DFT results

We ran DFT (PBEsol) on LiBiS2 (space group R-3m) (+1.5% biaxial strain in the (0001) plane) and found that its volume is 21.2 Å³/atom.
We ran PET-MAD-S 1.6+D3(BJ) (machine-learned potential) on Cs$_2$ZnH$_4$ (cesium zinc hydride) (space group I4/mmm) and found that its volume is 17.4 Å³/atom.
We ran DFT-LDA on the W-Rh-Al compound WRh$_2$Al (space group P4/mmm) and found that its volume is 13.5 Å³/atom.
Experiment gives WSe2 (P63/mmc) a volume of 20.26 Å³/atom (diffraction). We ran rev-vdW-DF2 on 2H-WSe2 (space group P63/mmc) and found that its volume is 20.6 Å³/atom.